Simulation summary

Compound & Space group & System & Functional & Remark & Result & measured \\
\hline
wolframite-type NiMoO4 & - & -2% equibiaxial strain in (001) & r²SCAN & not the ground state & average volume per atom 10.2 Å³ per atom & - \\
Cu2SnS2Se & #44 & - & GGA-PBEsol & - & heat of formation -0.34 eV/atom & - \\
Cs3AuO & P63/mmc & - & SevenNet-0+D3(BJ) (machine-learned potential) & - & heat of formation -0.76 eV/atom & - \\
Na2AuPO4 & #121 & in the Na2AgPO4 lattice & r²SCAN+D3(BJ)-ATM & - & ⟨ε∞⟩ 3.400; static refractive index n(0) averaged over directions 1.844 & - \\
Na2CdSnSe2S2 & #5 & - & r²SCAN & - & effective mass of electrons 0.29 mₑ & - \\
intermetallic MnPd2Pb & #225 & +1.2% equibiaxial strain in (001) & PET-OMat-S (machine-learned potential) & - & strain energy 0.211 meV per atom; avg. in-plane stress (+ = tension) 0.152 GPa & - \\
scheelite-type PbWO4 & I41/a & - & HSE & - & crystallographic density Dx 8.247 g/cc; average distance from each atom to its closest neighbor 1.921 angstrom; cell parameter a 5.498 angstrom; length of lattice vector c 12.12 angstrom; average distance from the Pb site to its 8 nearest neighbors 2.650 angstrom & density 8.46 g/cm³ (given as specific gravity), a = 5.456, c = 11.992 Å (1 K, diffraction) \\
ZnTe (zinc telluride) & - & +4.5% shear, axes [001] and [110] & GGA-PBEsol & doubtful & total (electronic + ionic) dielectric constant 11.6 & unstrained ZnTe (zincblende, F-43m): static permittivity 9.7 (300 K) \\
intermetallic ZnRh2Ga & #225 & - & HSE & without LO-TO splitting & maximum zone-center phonon frequency (no LO-TO splitting) 220 cm^-1 & - \\
intermetallic Ta2Sn & #194 & - & r²SCAN & - & average volume per atom 18.9 Å³ per atom & - \\
Pb4CGe3 & P-4m2 & -1.5% biaxial strain in the (001) plane & vdW-DF3-opt2 & - & average volume per atom 28.1 Å³ per atom & - \\
Sr2ZnTe2F2 & #115 & (100)-plane biaxial strain: +3.6%, cell clamped out of plane & r²SCAN & - & average distance from each atom to its closest neighbor 2.603 angstrom; minimum first-shell distance around Te 2.703 angstrom; longest Te–neighbour distance in the first coordination sphere 2.739 angstrom & - \\
Sr2PtH4 (strontium platinum hydride) & #139 & (001)-plane biaxial strain: +2%, cell clamped out of plane & optB88-vdW & - & minimum optical phonon frequency ω_min at the Γ point (imaginary modes negative) 77.81 cm^-1 & - \\
intermetallic CaYPt2 & #38 & - & WC & - & calculated energy band gap 0.00 eV & - \\
SrLuCuS3 (strontium lutetium copper sulfide) & #63 & - & HSE03 & - & average volume per atom 21.3 Å³ per atom & volume 21.15 Å³/atom (298 K, diffraction) \\
RhPtO2 & R-3m & - & r²SCAN & - & density of electronic states g(E) within roughly 0.4 eV on either side of the Fermi level 0.142 states/eV per atom; max. Γ phonon freq. (computed cell) 689.0 cm^-1 & - \\
wurtsalt ZnZrN2 & #156 & pressure: 2.5 GPa & HSE & - & calculated lowest direct bandgap 3.876 eV & - \\
NbCoSi (niobium cobalt silicide) & #216 & - & RPA@r²SCAN & - & heat of formation -0.55 eV/atom & - \\
Cd3In3P3Se2S & #8 & - & HSE & - & heat of formation -0.54 eV/atom & - \\
Sr2AuCoSi2 (strontium gold cobalt silicide) & #115 & - & r²SCAN & not the ground state & calculated energy band gap 0.00 eV & - \\
LaHfNi2Ge2 (lanthanum hafnium nickel germanide) & #164 & in the LaTiNi2Ge2 lattice & GGA-PBEsol & - & room-temperature resistivity 42.2 uOhm cm & - \\
full-Heusler FeCo2Ge & - & -1.2% [110] uniaxial strain & PBEsol+DMFT & - & maximum dynamically screened moment of a d shell in the paramagnetic state 2.558 μB; largest instantaneous d-shell magnetic moment 2.750 μB & - \\
BiSbOS2 & #129 & +1.5% equibiaxial strain in (001) & rVV10 & - & minimum optical phonon frequency ω_min at the Γ point (imaginary modes negative) -151.2 cm^-1 & - \\
Nb3W2Al & P4/mmm & on the lattice of V3W2Al & GGA-PBEsol & - & ρ0λ along c 9.445 10⁻¹⁶ Ω m² & - \\
LaCuAuGe2 & I-4m2 & - & GGA-PBEsol & without LO-TO splitting & maximum zone-center phonon frequency (no LO-TO splitting) 246 cm^-1 & - \\
cubic AlN & #216 & +3% [001] uniaxial strain & evGW@r²SCAN & - & calculated energy band gap 5.44 eV & unstrained AlN (zinc blende, F-43m): band gap 5.34 eV (indirect) \\
Li2TiF6 & P-31m & - & GGA-PBEsol & - & bulk modulus B 64 GPa & - \\
ScIn2AlN4 (scandium indium aluminum nitride) & #160 & -1% equibiaxial strain in (0001) & r²SCAN & - & calculated lowest direct bandgap 2.138 eV & - \\
Mo3AsP2 & P-62c & - & rev-vdW-DF2 & - & average volume per atom 15.0 Å³ per atom & - \\
SrZn2O3 (strontium zinc oxide) & #71 & - & rigid-ion Morse (force field) & - & average volume per atom 12.1 Å³ per atom & - \\
intermetallic TiPt2Cu & #139 & - & GGA-PBEsol & - & c13 187.1 GPa; c33 324.9 GPa; c44 122.6 GPa; polarization-averaged intraband plasma energy 4.842 eV; unscreened plasma energy in the basal plane 4.043 eV; unscreened plasma frequency along c 6.136 eV & - \\
ZrSnPt3Se10 (zirconium tin platinum selenide) & #156 & pressure: 1.5 GPa & r²SCAN+rVV10 & - & calculated energy band gap 0.00 eV & - \\